Simulation summary

orthorhombic Ca2Ga3Ge (calcium gallium germanide) [Pmm2, no. 25] was studied in r2SCAN, for the best-conducting or the mean polarisation (remark: above a zero of ε1 at 1.19 eV that is too damped to count), where its energy ħω_pl of the lowest plasma resonance (highest-conductivity or mean polarisation) equals 13.46 eV.

Within DFT (r2SCAN), the (001) surface of HfZr2N4 [Pnma] is found to have an ionization potential of 5.35 eV.

Ti4CrBi2 [I4/mcm] (gap: HSE06) was studied in Meep, on r2SCAN+rVV10, where its best focus (BF) difference between two pitches on the photomask equals 11.5 nm and its contrast for dense lines and spaces on the mask equals 92.5 %.

CuIn5S8 [F-43m] was studied in hybrid DFT (HSE06), where its calculated band gap equals 1.16 eV. When CuIn5S8 (alloy, Fd-3m) is measured, the band gap is 1.35 eV (0 K, intrinsic resistivity and Hall effect).

Na2Mg(CO3)2 [R-3] was studied in hybrid DFT (HSE06), where its calculated smallest direct band-gap energy Eg,dir equals 6.67 eV.

Within hybrid DFT (HSE06), orthorhombic Ag1 In1 S1 Se1 [I212121, no. 24] is found to have a hole Fermi surface complexity factor (HSE06) of 1.0, a smallest principal hole effective mass (HSE06) of 0.51 m₀, a largest principal hole effective mass (HSE06) of 0.89 m₀, a HSE06 minimum direct VB1–VB2 splitting near the VBM of 0.07 eV, an assured HSE06 complexity factor for holes of 1.0 and an assured m*_DOS,h (HSE06) of 0.71 m₀.

Within hybrid DFT (HSE06), P2Te2O9 [Cc] is found to have an E_form of -1.66 eV atom⁻¹. In experiments on P2Te2O9 (Cc), the formation enthalpy is -2264.4 kJ/mol (298 K).

Within r2SCAN+rVV10, the (001) surface of tetragonal RbTl2Sn2 intermetallic [I4/mmm, no. 139] is found to have a work function φ of 3.04 eV.

Within DFT (r2SCAN), hexagonal Ge1 N2 Ti3 [P63/mmc, no. 194] is found to have a r2SCAN square-wire resistivity ρ (w = 8 nm, T = 300 K, any SOC correction included) of 56.4 μΩ·cm, a Drude momentum relaxation time of electrons at 300 K in r2SCAN, with any spin-orbit coupling correction included of 8.7 fs, a phonon-limited resistivity at 77 K from the Ziman formula (r2SCAN, including any spin-orbit correction) of 3.51 μΩ·cm, an unscreened plasma frequency (r2SCAN, spin-orbit corrected where applicable) of 3.62 eV, a temperature coefficient of the phonon-limited resistivity at 300 K (r2SCAN, with any spin-orbit correction) of 0.437 % per K and a resistivity along the most resistive direction divided by that along the least resistive (r²SCAN, any spin-orbit correction included) of 1.16.

Sr2CaSn2N2 [P21/m] was studied in isotropic Eliashberg theory in PBEsol, where its superconducting Tc within the isotropic approximation to Eliashberg theory equals 0.0 K.

Within r2SCAN+rVV10, the (120) surface of wurtzite-stannite Ag2HgSnS4 (remark: perhaps lowered by a distortion) is found to have a surface formation energy of 0.32 J/m2.

The (001) surface of monoclinic NaSbS2 (sodium antimony disulfide) [C2/m, no. 12] was studied in r2SCAN+rVV10 (remark: perhaps lowered by a distortion), where its surface formation energy equals 0.35 J/m2.

rhombohedral I1 La1 Se1 [R-3m, no. 166] was studied in hybrid DFT (HSE06), where its calculated smallest direct band-gap energy Eg,dir equals 3.55 eV.

Mn2VO5 [C2/c] was studied in r2SCAN+U, with PBEsol+U's ε∞, where its wavenumber of the highest vibrational mode at the Brillouin zone center with TO–LO splitting equals 907 cm^-1 and its zero-frequency birefringence equals 0.77.

cubic Ge1 Mg6 O8 [Fm-3m, no. 225] was studied in DFT (r2SCAN), where its shear modulus G equals 113 GPa and its Young's modulus equals 272 GPa.

Within r2SCAN+U, monoclinic Li4Ti5O12 (lithium titanium oxide) [C2/c, no. 15] is found to have a shear modulus G of 69 GPa and a Young's modulus of 173 GPa.

triclinic BiRuO5 (bismuth ruthenium oxide) [P1, no. 1] was studied in r2SCAN+rVV10, where its average volume per atom equals 15.8 Å3/atom.

tetragonal As1 Cd1 La1 O1 [P4/nmm, no. 129] was studied in r2SCAN's bands fitted to HSE06's (with spin-orbit coupling), where its HSE06 band gap of the underlying bands, including spin–orbit coupling equals 1.75 eV.

CuIn2PS2 [I-4m2] was studied in r2SCAN+rVV10, quasi-harmonic to first order, where its r²SCAN linear thermal expansion coefficient αc at 300 K equals 4.8 ppm/K.

Within DFT (r2SCAN), the (10-11) surface of trigonal HfZrN (hafnium zirconium nitride) [P3m1, no. 156] is found to have a surface formation energy of 1.66 J/m2.

Within DFT (r2SCAN), cubic YZr3Ir2 intermetallic [Fd-3m, no. 227] is found to have an E_form of -0.62 eV atom⁻¹.

2H-silver cobalt oxide [P63/mmc, no. 194] was studied in Boltzmann equation in r2SCAN, where its fraction of the phonon thermal conductivity carried by interband tunneling at 300 K (r2SCAN BTE) equals 0.14 %, its ratio of maximum to minimum directional lattice thermal conductivity at 300 K from the Boltzmann transport equation with the r2SCAN functional equals 2.44, its 300 K lattice thermal conductivity (LTC) in the lowest-κ direction from r2SCAN Boltzmann transport calculations equals 38.09 W/mK, its average relative linewidth ⟨Γ/ω⟩ at 300 K from the r2SCAN phonon Boltzmann equation equals 0.43 % and its average lattice thermal conductivity at 300 K (r2SCAN) equals 74.8 W/mK.

Within r2SCANh, monoclinic YBiO4 (yttrium bismuth oxide) [P21/c, no. 14] is found to have a calculated band gap of 2.25 eV.

monoclinic Ag2 Ge1 S4 Zn1 [Pc, no. 7] was studied in DFT (r2SCAN), where its static dielectric constant κ equals 9.0.